Simulation summary

| compound | space group | case | functional | remark | result | experiment |
|---|---|---|---|---|---|---|
| cubic lithium iodide | - | - | PBE | - | electronic dielectric constant 4.12 | electronic permittivity = 3.8 |
| monoclinic CuMnO2 | - | based on the r²SCAN + U crystal structure | r2SCAN+DMFT at 600 K, paramagnetic | - | calculated band gap 1.80 eV | - |
| palladium | - | - | PBE+D3 | - | K_0 194 GPa | bulk modulus = 189 GPa (fcc) |
| alpha-tin | - | structure from r2SCAN relaxation | TASK | - | calculated band gap 0.00 eV | band gap = 0.0 eV (α, 300 K) |
| BaV6O11 | P63/mmc | - | revPBE | - | elastic stiffness constant C33 243 GPa; elastic stiffness constant C44 82.9 GPa; elastic stiffness constant C66 89.1 GPa | - |
| YAB (YAB) | No. 155 | - | r2SCAN0 | - | elastic stiffness constant C33 289 GPa; elastic stiffness constant C44 80.2 GPa; elastic stiffness constant C66 106 GPa | C33 = 270.9 GPa (295 K, ultrasonic pulse-echo), C44 = 74.9 GPa (295 K, ultrasonic pulse-echo) |
| cubic elpasolite Cs2KMnF6 | - | - | vdW-DF-cx | - | average volume per atom 18.5 A^3/atom | - |
| hauerite (manganese disulfide) | No. 205 | - | HSE06+D3 | D3 may have made this false | calculated direct band gap 2.35 eV | - |
| Tl2Ba2CaCu2O8 | I4/mmm | - | HSEsol | - | spin magnetic moment of Cu 0.63 μB | - |
| cotunnite (lead chloride) | No. 62 | using the r2SCAN-rVV10 relaxed structure | HISS | - | calculated direct band gap 5.40 eV | band gap = 4.86 eV (orthorhombic, 5 K, from n=1 and n=2 excitons, assumed hydrogenic, exciton series) |
| SbSeI | Pnma | - | vdW-DF2 | - | ΔH_f -0.31 eV per atom | formation enthalpy = -77.31 kJ/mol (powder, 298 K, electromotive force) |
| tetragonal HgIn2Te4 | No. 121 | - | HSE06 | - | calculated direct band gap 1.21 eV | band gap = 0.9 eV (defect stannite, single crystal, 300 K, direct, E perpendicular to c, electroreflectance) |
| triclinic Na2Be4(B2O5)(BO3)2 | No. 1 | - | HSE06 | - | calculated band gap 6.83 eV | - |
| orthorhombic Cs2Sb | No. 62 | - | BLYP | - | average volume per atom 56.4 A^3/atom | volume = 46.27 Å³/atom (diffraction) |
| rutile manganese(II) fluoride | - | - | optB88-vdW | in its own antiferromagnetic order | total magnetic moment per atom 0.00 Bohr magnetons per atom | - |
| cubic BaZrO3 | Pm-3m | on the r2SCAN structure | QSGW | - | calculated direct band gap 6.77 eV | smallest direct gap = 4.89 eV (cubic perovskite, UV-visible transmittance) |
| V2CAs MAX phase | - | - | vdW-DF2 | - | ΔH_f -0.34 eV per atom | - |
| orthorhombic CsYHgSe3 | No. 63 | - | PBEsol | - | cell parameter a 4.210 angstrom; b 15.871 angstrom; cell parameter along the c axis 10.930 angstrom | a = 4.223, b = 15.839, c = 10.997 Å (153 K, diffraction, on the paper's own axes) |
| antimonselite (antimony selenide) | - | - | r2SCAN+rVV10, corrected for spin-orbit coupling | - | ΔH_f -0.28 eV per atom | formation enthalpy = -127.7 kJ/mol (298 K) |
| potassium chloride | - | - | HSE06+D3 | - | average volume per atom 29.7 A^3/atom | volume = 30.94 Å³/atom (diffraction) |
| orthorhombic NaSc(SeO3)2 | No. 62 | - | HSE06 | - | calculated direct band gap 5.53 eV | optical gap = 5.5 eV (298 K, UV-vis diffuse reflectance) |
| monoclinic Ca2AlTaO6 | No. 14 | - | r2SCAN | - | ΔH_f -3.37 eV per atom | - |
| orthorhombic silicon phosphide | No. 36 | - | PBE+D3 | - | calculated direct band gap 1.17 eV | band gap = 1.71 eV |
| TlBiS2 | R-3m | - | HSE06+D3 | - | ΔH_f -0.46 eV per atom | - |